[MACE-MPA-0 (machine-learned potential)] MoCu5 (P2/m): cell volume per atom = 13 A^3/atom
[HSE] ordered PbS0.75Se0.25 (P21/m, No. 11): cell volume per atom = 27 A^3/atom
[SevenNet-l3i5 (machine-learned potential)] CuSr2Ba (R-3m, No. 166): cell volume per atom = 46 A^3/atom
[GGA-PBEsol] PtY3 (Pnma, No. 62): cell volume per atom = 27 A^3/atom
[GGA-PBEsol] Sn2HgZnCu4Se4Te4 (Amm2, No. 38): cell volume per atom = 26 A^3/atom
[HSE] CuPd2Sr2Ge3 (Pm, No. 6): cell volume per atom = 21 A^3/atom
[PET-OMat-S (machine-learned potential)] Zn3Cu2 (Fdd2, No. 43): cell volume per atom = 13 A^3/atom
[HSE12+SOC] Ta3Mo5 (Im-3m): cell volume per atom = 16 A^3/atom
[GGA-PBEsol] CuNi3Ti2 (P-3m1, No. 164): cell volume per atom = 12 A^3/atom
[GGA-PBEsol] Al2Ag3Cu3 (Pmm2, No. 25): cell volume per atom = 14 A^3/atom
[rigid-ion Morse (force field)] LiNbO3-type magnesium titanate (R3c, No. 161): cell volume per atom = 10 A^3/atom; vs observed: MgTiO3 (R-3): volume = 10.25 Å³/atom (diffraction)
[GGA-PBEsol] GaKTe2 (C2/m, No. 12): cell volume per atom = 30 A^3/atom
[SCAN] CsKH2Br4 (I422): cell volume per atom = 31 A^3/atom
[GGA-PBEsol] Co2Sr3O4Cl2 (I4/mmm, No. 139): cell volume per atom = 15 A^3/atom
[SevenNet-l3i5 (machine-learned potential)] Sn2AuAg (Pnnm, No. 58): cell volume per atom = 24 A^3/atom
[PET-MAD-S 1.6 (machine-learned potential)] Mg2KCsAs2 (P4mm, No. 99): cell volume per atom = 29 A^3/atom
[r²SCAN] Cu8CaAs4 (I4/m, No. 87): cell volume per atom = 16 A^3/atom
[r²SCAN] Zr2TiNbN4 (P4mm): cell volume per atom = 11 A^3/atom
[HSE] Na3Ba3As2Bi (P-62m, No. 189): cell volume per atom = 32 A^3/atom
[r²SCAN] Ba3Zn2NiO6 (C2): cell volume per atom = 17 A^3/atom
[HSE] ZnAg2Ca2 (C2/m, No. 12): cell volume per atom = 25 A^3/atom
[GGA-PBEsol] Zn3CdMg2S6 (P31m, No. 157): cell volume per atom = 21 A^3/atom
[GAM] ZnAgCu5O8 (Immm, No. 71): cell volume per atom = 14 A^3/atom
[GGA-PBEsol] ZrTbSb (I4/mmm, No. 139): cell volume per atom = 25 A^3/atom
[GGA-PBEsol] PbCdRb2 (Cmcm, No. 63): cell volume per atom = 41 A^3/atom
[PET-MAD-S 1.6 (machine-learned potential)] ordered Hf0.5Ti2.5Si2 (P4/m, No. 83): cell volume per atom = 16 A^3/atom
[GGA-PBEsol] Cu3Na3P2Se8 (P1, No. 1): cell volume per atom = 23 A^3/atom
[HSE] SnCoMnTi (F-43m, No. 216): cell volume per atom = 14 A^3/atom
[GGA-PBEsol] TaCrGaC (P-3m1): cell volume per atom = 12 A^3/atom
[GGA-PBEsol] Ru2Nb2C3 (P-1): cell volume per atom = 12 A^3/atom
[r²SCAN] In4AlNAs3Sb (Cm, No. 8): cell volume per atom = 25 A^3/atom
[GGA-PBEsol] SnGaTi2Ge2 (P1, No. 1): cell volume per atom = 17 A^3/atom